[r2SCAN+SOC] GaGe₂Bi [I4̄2d], Sb substitutional on Ge, substituted fraction x = 1/16: D(E) averaged from about 0.4 eV below to about 0.4 eV above EF = 0.196 states/eV per atom
[DFT-HSE06] C11b AlCr₂, Ga substitutional on Al, substituted fraction x = 1/9: substitution energy E_sub = 0.3 eV
[PET-OMat-S (machine-learned potential)] Co₈Fe₄Si₃Ge [Pm3̄m]: bulk modulus K = 182 GPa
[DFT-r2SCAN] scandium sesquitelluride (Sc₂Te₃) [Immm], (010) surface plane, 14.4 Å thick film: IP = 5.2 eV
[LAK] cristobalite-type germanium oxide [P4₁2₁2] (remark: doubtful: it includes the strain energy of another functional's geometry): E_f = -1.8 eV per atom [measured: GeO2 (P3121): formation enthalpy -554.6 kJ/mol (at 298 K, by fluorine reaction calorimetry)]
[r2SCAN+rVV10] Nb2TiMoC4 [I-4m2], Ag substituting for Mo, 1 in 4: substitution energy E_sub = 4.8 eV
[DFT (LDA)] (100) AuCo₂Zr₂ surface [P4/mbm], 3.4 Å thick film: magnetic moment = 0.2 μB per atom
[DFT-HSE06] ScCaSe₂ [P4/nmm], neutral antisite Sc on the Se sublattice (next to 1 Ca and 5 Sc), supercell of 32 atoms: D(E) averaged from about 0.4 eV below to about 0.4 eV above EF = 0.321 states/eV per atom
[DFT-HSE06] zinc-blende GaP [F-43m], Se substituting for Ga, 1 in 16 (remark: doubtful): calculated widest DOS gap near the Fermi level EF = 0.634 eV [measured: undoped GaP (zincblende, F-43m): band gap 2.35 eV (0 K)]
[DFT-HSE06] WPO₅ [C2/c], S substitutional on P, substituted fraction x = 1/4: substitution energy E_sub = 5.3 eV
[DFT-r2SCAN] (101̄0) Pt₃GeBi₅ surface [P31m], 22.7 Å thick film: work function φ = 4.2 eV
[DFT-PBEsol] Ir2O2F3 [C2/c]: E_f = -1.1 eV per atom
[PET-OMAD-S (machine-learned potential)] CdGePAs [I2₁2₁2₁]: Hill-averaged shear modulus GH = 30.03 GPa, Hill Young's modulus EH = 78.09 GPa, Poisson's ratio (Hill) = 0.300, vL (polycrystal) = 4.524 km/s, transverse wave speed cT in a polycrystalline solid = 2.416 km/s, Debye temperature (elastic) = 280.6 K
[DFT-r2SCAN] Ta₃B₂ [P4/mbm], Ti substitutional on Ta (12-fold site), substituted fraction x = 1/18: D(E) averaged from about 0.4 eV below to about 0.4 eV above EF = 0.304 states/eV per atom
[rev-vdW-DF2] Ta2W5Mo [Pbam], neutral Ta vacancy, 32-atom cell, from the pure elements (remark: doubtful: it includes the strain energy of another functional's geometry): defect formation energy = 5.0 eV
[TM] CaZnSbH [R-3m]: calculated minimum vertical band gap = 1.561 eV